compound  space group  case  method  atomic volume [A^3/atom]  observed
alpha-Li3AlH6  -  -  MS2  8.5  volume = 8.94 Å³/atom (diffraction)
Y3InN4  Pm-3m, no. 221  -  PBE+rVV10L  14.3  -
Si3Sn  P-4m2, no. 115  biaxially strained by +1.6% in the (001) plane  r2SCAN meta-GGA  23.9  -
LaAu  Cmcm  at 0.5 GPa  WC  26.1  -
Ti2Ir3Pt3B2  P4mm, no. 99  -  DFT (PBE)  14.7  -
TiSiTe2  Pmm2, no. 25  -  DFT-LDA  24.0  -
CdMnTe2  P-3m1, no. 164  -  MACE-MPA-0 (machine-learned potential)  27.1  -
Pb2HfZrO6  R3m  -  DFT (PBEsol)  14.3  -
GeScGaS4  R3m, no. 160  -  rVV10  21.2  -
CuSbPCl  P3m1, no. 156  -  r2SCAN+D3(BJ)  20.9  -
CoBC  P-6m2, no. 187  -  DFT-LDA  7.3  -
Al3BN4  Cmc21  -  DFT-LDA  9.0  -
Ti2SiGe3  C222, no. 21  -  r2SCAN meta-GGA  15.4  -
Co3ZnN  Pm-3m, no. 221  ferromagnetic  DFT (PBE)  10.5  -
HgZnTe2  R3m, no. 160  biaxially strained by +1.2% in the (0001) plane  PET-MAD-S 1.6 (machine-learned potential)  32.4  -
Sr2TiSnO6  Pmm2, no. 25  -  optB86b-vdW  12.9  -